Calculated properties

When PdCrO2 (R-3m) is measured, a = 2.923, c = 18.093 Å (delafossite, 300 K, hexagonal setting, synchrotron X-ray powder diffraction).
Task: estimate the revPBE+D3 result for PdCrO2 in R-3m.
Answer: a-axis length 2.884 angstrom and cell parameter along the c axis 18.349 angstrom

Experiment gives Rh3Ta (Pm-3m) a = 3.86 Å.
Task: estimate the r2SCAN0 result for L12 Rh3Ta.
Answer: a-axis length 3.835 angstrom

Task: estimate the MS2 result for BaLa2In2Se7 in Pbam.
Answer: a-axis length 12.159 angstrom, b 12.942 angstrom and cell parameter along the c axis 4.208 angstrom

Experiment gives Ag2SO4 (Fddd) a = 5.796, b = 10.224, c = 12.667 Å (diffraction, on the paper's own axes).
Task: estimate the B3LYP result for orthorhombic silver sulphate in Fddd, #70.
Answer: a-axis length 5.900 angstrom, b 11.329 angstrom and cell parameter along the c axis 12.430 angstrom

Task: estimate the PBE+U result for WOF4 in P-1 (remark: it relaxed far from the starting structure).
Answer: a-axis length 5.874 angstrom, b 9.314 angstrom, cell parameter along the c axis 9.423 angstrom, interaxial angle alpha 110.38 °, unit-cell angle β 91.45 ° and angle between the a and b axes 90.81 °

Task: estimate the r2SCAN+D4 result for double perovskite NbInCa2O6.
Answer: a-axis length 5.499 angstrom, b 5.711 angstrom, cell parameter along the c axis 9.638 angstrom and unit-cell angle β 124.96 °

In the lab, LiInS2 (Pna21) shows a = 6.874, b = 8.033, c = 6.462 Å (orthorhombic wurtzite-type (beta-NaFeO2 type), Pna21 setting, X-ray diffraction, on the paper's own axes).
Task: estimate the r2SCAN+D4 result for LiInS2 in Pna21.
Answer: a-axis length 6.907 angstrom, b 8.056 angstrom and cell parameter along the c axis 6.496 angstrom

As measured, SrSiO3 (C2/c) has a = 12.305, b = 7.129, c = 10.861 Å (single crystal, single-crystal diffraction, on the paper's own axes).
Q: What does BEEF-vdW give for alpha-SrSiO3 in C2/c?
A: The a-axis length is 12.511 angstrom, the b is 7.250 angstrom, the cell parameter along the c axis is 11.037 angstrom and the unit-cell angle β is 111.59 °.

In experiments on IrSi (Pnma), a = 5.558, b = 3.211, c = 6.273 Å (diffraction, on the paper's own axes).
Q: What does r2SCANh give for MnP-type IrSi in Pnma?
A: The a-axis length is 5.537 angstrom, the b is 3.222 angstrom and the cell parameter along the c axis is 6.268 angstrom.

Experiment gives CsCeCdSe3 (Cmcm) a = 4.388, b = 15.758, c = 11.424 Å (153 K, diffraction, on the paper's own axes).
Task: estimate the revPBE+D3 result for CsCeCdSe3 in Cmcm.
Answer: a-axis length 4.359 angstrom, b 15.808 angstrom and cell parameter along the c axis 11.313 angstrom

As measured, ZnBr2 (I41/acd) has a = 11.434, c = 21.8 Å.
Task: estimate the BLYP result for ZnBr2 in I41/acd (remark: it relaxed far from the starting structure).
Answer: a-axis length 13.864 angstrom and cell parameter along the c axis 21.929 angstrom

In the lab, CuSc (Pm-3m) shows a = 3.256 Å (diffraction).
Q: What does B3LYP give for B2 CuSc in Pm-3m, #221?
A: The a-axis length is 3.284 angstrom.

As measured, CeB4 (P4/mbm) has a = 7.208, c = 4.091 Å.
Q: What does B3LYP give for cerium tetraboride in P4/mbm, #127?
A: The a-axis length is 7.279 angstrom and the cell parameter along the c axis is 4.163 angstrom.

As measured, Sr2MgSi2O7 (P-421m) has a = 8.01, c = 5.164 Å (powder X-ray diffraction).
Task: estimate the LAK result for Sr-åkermanite (strontium magnesium disilicate) in P-421m, #113.
Answer: a-axis length 8.033 angstrom and cell parameter along the c axis 5.190 angstrom

Measurements on CsHoZnTe3 (Cmcm) find a = 4.376, b = 16.721, c = 11.582 Å (153 K, X-ray diffraction, on the paper's own axes).
Q: What does vdW-DF-cx give for CsHoZnTe3 in Cmcm?
A: The a-axis length is 4.336 angstrom, the b is 16.694 angstrom and the cell parameter along the c axis is 11.495 angstrom.

Task: estimate the r2SCAN+D4 result for thallium mercury sulfide (Tl2Hg3S4) in C2/c, #15.
Answer: a-axis length 11.640 angstrom, b 6.731 angstrom, cell parameter along the c axis 13.144 angstrom and unit-cell angle β 114.57 °

Experiment gives HfB2 (P6/mmm) a = 3.141, c = 3.47 Å (ZrB2 type, hexagonal, X-ray diffraction).
Q: What does HSEsol give for AlB2-type HfB2 in P6/mmm?
A: The a-axis length is 3.122 angstrom and the cell parameter along the c axis is 3.452 angstrom.

When ScAu2 (I4/mmm) is measured, a = 3.508, c = 8.725 Å (MoSi2 type).
Q: What does optB88-vdW give for ScAu2 in I4/mmm?
A: The a-axis length is 3.562 angstrom and the cell parameter along the c axis is 8.793 angstrom.

As measured, Mg4Ta2O9 (P-3c1) has a = 5.163, c = 14.035 Å (single crystal, single-crystal X-ray diffraction).
Q: What does vdW-DF3-opt2 give for corundum-type Mg4Ta2O9 in P-3c1?
A: The a-axis length is 5.173 angstrom and the cell parameter along the c axis is 14.064 angstrom.

Task: estimate the revPBE result for Cs2SnP2Se6 in P21/c (remark: it relaxed far from the starting structure).
Answer: a-axis length 10.865 angstrom, b 14.108 angstrom, cell parameter along the c axis 11.626 angstrom and unit-cell angle β 95.50 °

When ZrN (Fm-3m) is measured, a = 4.6 Å (fcc).
Q: What does rVV10 give for rock-salt ZrN in Fm-3m?
A: The a-axis length is 4.631 angstrom.

In experiments on Ba2SiO4 (Pnma), a = 7.507, b = 5.811, c = 10.22 Å (powder XRD, on the paper's own axes).
Task: estimate the AM05 result for orthorhombic barium orthosilicate.
Answer: a-axis length 7.478 angstrom, b 5.784 angstrom and cell parameter along the c axis 10.273 angstrom

As measured, GaS (P63/mmc) has a = 3.57, c = 15.4 Å (hexagonal).
Task: estimate the GGA-PBEsol result for β-gallium(II) sulfide in P63/mmc, #194.
Answer: a-axis length 3.568 angstrom and cell parameter along the c axis 16.029 angstrom

Experiment gives HoIr (Pm-3m) a = 3.383 Å (CsCl type).
Q: What does GGA-PBE give for the Ho-Ir compound HoIr in Pm-3m, #221?
A: The a-axis length is 3.410 angstrom.

Measurements on CsNO3 (P31) find a = 10.95, c = 7.8 Å (diffraction).
Task: estimate the vdW-DF2 result for cesium nitrate in P31, #144.
Answer: a-axis length 11.067 angstrom and cell parameter along the c axis 7.835 angstrom

Measurements on GaAs (F-43m) find a = 5.654 Å (zincblende).
Task: estimate the GGA-PBE result for cubic gallium(III) arsenide.
Answer: a-axis length 5.744 angstrom

As measured, Y3Al5O12 (Ia-3d) has a = 12 Å (cubic).
Task: estimate the vdW-DF-cx result for YAG (Y3Al5O12) in Ia-3d.
Answer: a-axis length 12.014 angstrom

Measurements on Na2Se (Fm-3m) find a = 6.81 Å (fluorite, X-ray diffraction).
Task: estimate the r2SCAN0 result for antifluorite sodium selenide in Fm-3m, #225.
Answer: a-axis length 6.770 angstrom

In the lab, TiB2 (P6/mmm) shows a = 3.026 Å (hexagonal).
Q: What does GGA-PBEsol give for hexagonal titanium diboride?
A: The a-axis length is 3.017 angstrom and the cell parameter along the c axis is 3.185 angstrom.

When Ni3MgC (Pm-3m) is measured, a = 3.812 Å (powder).
Q: What does PBE+D3 give for perovskite Ni3MgC?
A: The a-axis length is 3.778 angstrom.

In experiments on Co2Si (Pnma), a = 4.906, b = 3.729, c = 7.09 Å (powder, Guinier X-ray diffraction, on the paper's own axes).
Task: estimate the GGA-PBEsol result for orthorhombic dicobalt silicide.
Answer: a-axis length 4.806 angstrom, b 3.671 angstrom and cell parameter along the c axis 6.975 angstrom

Experimentally, BaAg2SnS4 (I222) has a = 6.854, b = 7.127, c = 8.117 Å (diffraction, on the paper's own axes).
Q: What does B3LYP give for barium silver tin sulfide (BaAg2SnS4) in I222, #23?
A: The a-axis length is 6.939 angstrom, the b is 7.537 angstrom and the cell parameter along the c axis is 8.429 angstrom.